Calculated properties

Q: What does SevenNet-0 (machine-learned potential) give for zinc-blende SnC (space group F-43m)?
A: The average volume per atom is 16.4 Å³ per atom.

Q: What does revPBE give for HfTiO₄ (space group I4̄m2) (under biaxial strain of -2.4% in the (001) plane)?
A: The average volume per atom is 13.1 Å³ per atom.

As measured, Zn3As2 (P42/nmc) has a volume of 20.33 Å³/atom (diffraction).
Task: estimate the DFT (LDA) result for Zn₃As₂ (space group P4₂/nmc).
Answer: average volume per atom 19.4 Å³ per atom

Task: estimate the SevenNet-0 (machine-learned potential) result for CePdGa₆ (space group P4/mmm) (under biaxial strain of -2% in the (100) plane).
Answer: average volume per atom 18.9 Å³ per atom